| Formula | Symmetry | Case | Method | Remark | Result | lab value |
|---|---|---|---|---|---|---|
| Mn3Sm2Sb4S12 | #12 | - | r2SCAN+D3 | D3 may have made this false | a 19.826 Å; b 3.846 Å; lattice constant c 14.760 Å; β angle 126.68 ° | - |
| ZrAu2 intermetallic | #139 | - | MS2 | - | a 3.545 Å; lattice constant c 8.751 Å | a = 3.544, c = 8.732 Å (MoSi2 type) |
| double perovskite cesium sodium bismuth chloride | - | - | HSE06 | - | calculated band gap 4.7 eV | optical gap 3.1 eV (powder, diffuse reflectance) |
| bismuthinite (Bi2S3) | Pnma | - | r2SCAN+D4 | - | a 11.425 Å; b 3.989 Å; lattice constant c 11.100 Å | a = 11.345, b = 3.994, c = 11.193 Å (diffraction, on the paper's own axes) |
| praseodymium calcium oxyborate | #8 | using the r2SCAN-rVV10 relaxed structure | r2SCAN | of the electrons alone, at long wavelengths | optical refractive index 1.75; birefringence Δn 0.0328 | - |
| cubic Laves phase Rh2Y | - | - | PBE0 | - | V/N 17 Å3/atom | volume 17.29 Å³/atom (diffraction) |
| rubidium chlorate | #160 | - | PBEsol | - | a 6.005 Å; lattice constant c 8.439 Å | a = 6.089, c = 8.174 Å (298 K, X-ray powder diffraction) |
| calcite calcium carbonate | #167 | - | r2SCAN | - | static relative permittivity 9 | static permittivity 8 (calcite, typical rounded value, at MHz to GHz) |
| Pb4V2O21Se6 | #43 | - | LDA | - | E_f -1.5 eV/atom | - |
| D024 Pd3Hf | - | - | PBE | - | E_f -0.9 eV/atom | formation enthalpy -354 kJ/mol |
| B1 rubidium fluoride | - | - | optB86b-vdW | - | vL 3.56 km/s; transverse sound velocity vt 1.95 km/s; θD 224 K | longitudinal speed of sound 3.416 km/s (rock salt, 295 K, Hill average of single-crystal constants, ultrasonic pulse), transverse speed of sound 1.828 km/s (rock salt, 295 K, Hill average of single-crystal constants, ultrasonic pulse), Debye temperature 215.1 K (rock salt, single crystal, 295 K, from elastic constants, Hill average of room-temperature elastic constants, ultrasonic pulse) |
| CdBiO2Cl | #11 | - | vdW-DF3-opt2 | - | V/N 19 Å3/atom | volume 18.65 Å³/atom (293 K, diffraction) |
| CePt2 | Fd-3m | - | HSE06+D3 | - | V/N 19 Å3/atom | - |
| antifluorite sodium sulphide | - | - | PET-MAD, Reuss's bound at 300 K, on a structure that the potential relaxed and DFT didn't | - | bulk elastic modulus 27 GPa | bulk modulus 49.4 GPa (antifluorite) |
| chalcopyrite zinc silicon arsenide | - | - | PBE0 | - | E_f -0.3 eV/atom | formation enthalpy -92.9 kJ/mol |
| AuI | P42/ncm | - | rVV10 | - | E_f 0.0 eV/atom | formation enthalpy 0 eV/atom (298 K) |